Simulation summary

ReFe₃ (0001) in P6₃/mmc, 4.0 Å film
functional: PET-OMat-S (machine-learned potential)
surface energy: 2.71 J/m²

ordered Ba₀.₅Sr₀.₅HfO₃ (100) in I4̄2m, 8.7 Å film
functional: DFT (PBEsol)
ionization potential: 5.84 eV

orthorhombic NiGe in Pnma
functional: DFT (PBEsol)
volume: 13.1 Å³ per atom
measured: volume 13.40 Å³/atom (diffraction)

NbReSi in P31m, Sb-for-Si substitution (SbSi) (6-fold site), 1 in 9
functional: PET-OMAD-S (machine-learned potential)
substitution energy: 2.84 eV

IrNiSi₂ in Pmm2, Sn-for-Si substitution (SnSi) (site 4 of 6), 16.7% Sn
functional: MS2
density of states within about 0.4 eV of the Fermi level: 0.339 states/eV per atom

LiTiO₂ (001) in I4₁/amd, 6.3 Å film
functional: DFT (PBEsol)
work function: 2.35 eV

MoIr₃ in Pm3̄m, neutral Ir vacancy (VIr), 32-atom cell, Ir-rich
functional: DFT (PBEsol)
formation energy: 2.86 eV

c-Si
functional: AM05
longitudinal speed of sound in a polycrystal: 8.704 km/s
transverse speed of sound in a polycrystal: 5.178 km/s
elastic Debye temperature: 627.8 K
measured: longitudinal speed of sound 8.43 km/s (approximate, anisotropic), transverse speed of sound 5.39 km/s (single crystal), Debye temperature 647 K

ordered GeS₀.₅Se₀.₅ in P2₁/m, 2D sheet, 1 layer
functional: LAK
electron affinity: 3.05 eV

NaSb (001) in P2₁/c, 16.4 Å film
functional: hybrid DFT (HSE06)
ionization potential: 3.82 eV

ordered Mg₀.₅Cd₀.₅Te (112̄0) in R3m, 4.6 Å film
functional: GLLB-SC
calculated band gap: 4.06 eV

TiNbCN in R3m, (11-20) surface, 6.2 Å film
functional: MACE-MPA-0 (machine-learned potential)
surface energy: 2.55 J/m²

YScAl2O6 in Imm2
functional: DFT (PBEsol)
hole mass (harmonic mean over directions): 1.133 m_e

tetragonal LaC2 in I4/mmm, (110) surface, 11.0 Å film
functional: DFT (r2SCAN)
work function: 2.22 eV

ZrPtSi (001) in Pnma, 3.8 Å film
functional: PW91
work function: 3.33 eV

CuInTe2 in I-42d
functional: DFT-LDA
lattice constant a: 6.099 Å
lattice constant c: 12.22 Å
density: 6.337 g/cm³
mean distance to the nearest neighbour: 2.583 Å
shortest distance between two atoms: 2.518 Å
measured: a = 6.16, c = 12.34 Å (experimental value quoted from Hahn et al.), density 6.1 g/cm³ (chalcopyrite)